IrPt8Ga7Sn8 (space group F-43m) / r²SCAN / modulus of rigidity (G) 21 GPa / modulus of elasticity in tension 60 GPa
molybdenum(VI) oxide (space group Pbcn) / HSE06 / computed minimum direct band gap 2.69 eV / computed band gap including spin-orbit coupling 2.68 eV / D<sub>calc</sub> 4.24 g/cm3 [experiment: MoO3 (Pnma): band gap = 2.9 eV (direct), density = 4.69 g/cm³ (298 K); MoO3 (orthorhombic alpha-MoO3, Pnma): smallest direct gap = 3.2 eV (nanostructure, diffuse reflectance spectroscopy)]
CaRh<sub>2</sub>Si(010) surface (space group Pnma) / r²SCAN / work function 3.51 eV
AgCuP<sub>2</sub>S<sub>2</sub> (space group P2<sub>1</sub>/m) / HSE06 / computed E<sub>gap</sub> 0.57 eV
Co<sub>2</sub>RuSn(110) surface (space group Fm-3m) / r²SCAN / surface energy per unit area 1.47 J/m²
Sc2Au (space group Pnma) / PBEsol / ΔH<sub>f</sub> -0.68 eV/atom
AuBaPtSn<sub>2</sub> (space group P4/nmm) / r²SCAN / computed E<sub>gap</sub> 0.00 eV
Ge<sub>2</sub>HfO<sub>6</sub> (space group Pbcn) / r²SCAN (remark: no self-trapped carrier was found) / E<sub>ST</sub> (electron) 0.00 eV / electron self-trapping energy at a metal or metalloid site 0.00 eV
Co<sub>6</sub>FeMn<sub>5</sub>(100) surface (space group Cmmm) / r²SCAN / surface energy per unit area 2.44 J/m²
yttrium pyrogermanate (space group P-1) / HSE06 / computed minimum direct band gap 5.75 eV
La<sub>17</sub>MnO<sub>36</sub>Sn<sub>6</sub> (space group P1) / r²SCAN / average volume per atom 17.2 Å3/atom
C<sub>19</sub>Y<sub>15</sub> (space group P4/mnc) / r²SCAN / ΔH<sub>f</sub> -0.47 eV/atom
Bi<sub>2</sub>In<sub>4</sub>S<sub>9</sub> (space group P2<sub>1</sub>/m) / r²SCAN+rVV10 / minimum anti-site pair energy 1.11 eV
Nb3Te4S2 (space group C2/m) / vdW-DF3-opt2 / ΔH<sub>f</sub> -0.68 eV/atom
CrNi<sub>2</sub>Se<sub>4</sub>(011) surface (space group Imma) / r²SCAN / work function 5.72 eV
F<sub>5</sub>HfRb (space group Cmce) / r²SCAN / single-particle level of the hole polaron measured from the VBM 5.46 eV / E<sub>ST</sub>(h⁺) 2.23 eV
IrSi<sub>3</sub>Y<sub>4</sub> (space group Pmm2) / r²SCAN / ΔH<sub>f</sub> -0.90 eV/atom
GeLaPt(110) surface (space group I4<sub>1</sub>md) / PBEsol / work function 3.68 eV
Sc3Os2Tl (space group P-3m1) / r²SCAN / average volume per atom 18.2 Å3/atom
Fe<sub>3</sub>Ga<sub>3</sub>Mn<sub>2</sub> (space group Pmmm) / r²SCAN / minimum anti-site pair energy -0.08 eV
mullite-type Bi<sub>2</sub>Ga<sub>4</sub>O<sub>9</sub> / NEVPT2 / position of the Cr³⁺ ⁴T_2 absorption band 2.232 eV / Cr³⁺ ⁴T1(F) band energy 3.26 eV
Cu<sub>2</sub>S<sub>2</sub>SeZr (space group C2/m) / an optimally tuned hybrid with spin-orbit coupling / computed E<sub>gap</sub> 1.33 eV
nickel monophosphide (space group Pbca) / r²SCAN / D<sub>calc</sub> 5.96 g/cm3 / ΔE vs. competing phases 17 meV/atom / cohesion energy 4.49 eV/atom / electronic density of states at the Fermi level N(E<sub>F</sub>) 0.29 per eV per atom
hafnium silicon telluride (space group P4/nmm) / r²SCAN+rVV10 / modulus of rigidity (G) 43 GPa / modulus of elasticity in tension 103 GPa
AlCuSeTe (space group Cc) / r²SCAN / optical dielectric constant calculated with r2SCAN 7.87
Ti5FeSb2 (space group I4/mcm) / r²SCAN / bulk modulus 123 GPa
YNi4Si (space group Cmmm) / r²SCAN / modulus of rigidity (G) 79 GPa / modulus of elasticity in tension 206 GPa
Ag<sub>2</sub>AlSr<sub>2</sub> (space group Fdd2) / PBEsol / average volume per atom 26.5 Å3/atom
BiSn (space group Fm-3m) / r²SCAN / D<sub>calc</sub> 8.66 g/cm3 / cohesion energy 2.67 eV/atom / electronic density of states at the Fermi level N(E<sub>F</sub>) 0.46 per eV per atom
iridium pernitride (space group P2<sub>1</sub>/c) / G₀W₀@r²SCAN / computed G₀W₀ gap 0.95 eV
Ni<sub>3</sub>O<sub>8</sub>(10-11) surface (space group R-3) / r²SCAN / surface energy per unit area 0.83 J/m²
Ni<sub>13</sub>Pt<sub>2</sub> (space group P-1), B<sub>i</sub> / r²SCAN (remark: with the framework broken) / binding energy of a single interstitial B atom 0.49 eV